Computed values

| compound | space group | functional | result | measured |
|---|---|---|---|---|
| K2B12F12·4H2O | P-1 | DFT-r2SCAN | volume 11.0 Å³ per atom | volume = 11.16 Å³/atom (110 K, diffraction) |
| V2WSe6 | C2/m | r2SCAN+rVV10 | elastic constant (C44) 36.8 GPa; elastic constant (C55) 30.5 GPa; elastic constant (C66) 26.5 GPa; elastic constant (C15) 11.5 GPa; elastic constant (C25) -0.6 GPa; elastic constant (C35) 23.3 GPa | - |
| C10H14CrN2NaO8 | C2/c | r2SCAN+rVV10 | magnetisation 0.11 T | - |
| Na5GaPb2 | P2_1/m | DFT-r2SCAN | energy above hull 36 meV/atom; cohesive energy 1.94 eV/atom; density 3.99 g/cm³; formation energy with spin-orbit coupling -0.225 eV/atom | - |